DFT results

DFT-r2SCAN gives CsPb2SnO6 [C2/m] a magnetic moment of 0.0 μB/atom.

DFT-r2SCAN predicts that chalcopyrite LiInSe2 has a magnetic moment of 0.0 μB/atom.

DFT-r2SCAN gives Cr2ThO6 [C2/m] a magnetic moment of 0.0 μB/atom.

r2SCAN+rVV10 gives P2NBr7 [C2/m] a magnetic moment of 0.0 μB/atom.

DFT-PBE predicts that Cs4Ag3F12 [Im-3] has a magnetic moment of 0.1 μB/atom.

DFT-r2SCAN predicts that SrB3O5Cl [P-421m] has a magnetic moment of 0.0 μB/atom.

DFT-r2SCAN gives Sc2FeCo3 [R-3m] a magnetic moment of 0.8 μB/atom.

DFT-r2SCAN gives Zr6SiSb2 [P-62m] a magnetic moment of 0.0 μB/atom.

In experiments on Ni2MnSb (Fm-3m), the saturation moment per atom is 0.8175 μB (low-temperature magnetization). DFT-PBEsol gives Heusler Ni2MnSb (remark: the magnetic order is undecided) a magnetic moment of 1.0 μB/atom.

DFT-r2SCAN gives KMnCrSe2 [Cccm] a magnetic moment of 0.0 μB/atom.

r2SCAN+U gives MnPd2O6 [P-31m] (remark: the magnetic order is undecided) a magnetic moment of 0.3 μB/atom.

DFT-r2SCAN predicts that chalcopyrite GaAs0.5P0.5 [I-42d] has a magnetic moment of 0.0 μB/atom.

DFT-r2SCAN gives Pd(BF4)F3 [P2/c] a magnetic moment of 0.0 μB/atom.

r2SCAN+U gives RbCuCoF7 [Imma] a magnetic moment of 0.2 μB/atom.

r2SCAN+rVV10 predicts that Ba3Nb2O8 [Cm] has a magnetic moment of 0.0 μB/atom.

DFT-r2SCAN predicts that SnS [P213] has a magnetic moment of 0.0 μB/atom.

DFT-r2SCAN gives Fe2Co [P-3m1] a magnetic moment of 2.4 μB/atom.

DFT-r2SCAN predicts that AcCdInO4 [Pnnm] has a magnetic moment of 0.0 μB/atom.

DFT-r2SCAN gives U5ON4 [P-1] a magnetic moment of 0.0 μB/atom.

DFT-PBE predicts that Nb3Ni [Pm-3n] has a magnetic moment of 0.0 μB/atom.

DFT-PBE predicts that LiMnF3 [Pnna] has a magnetic moment of 0.0 μB/atom.

DFT-r2SCAN gives MoF3 [I4/mmm] a magnetic moment of 0.0 μB/atom.

r2SCAN+rVV10 predicts that Be(NH2)Br [C2221] has a magnetic moment of 0.0 μB/atom.

DFT-r2SCAN predicts that Mn3Fe4Pd8Al9 [P4/mmm] has a magnetic moment of 0.2 μB/atom.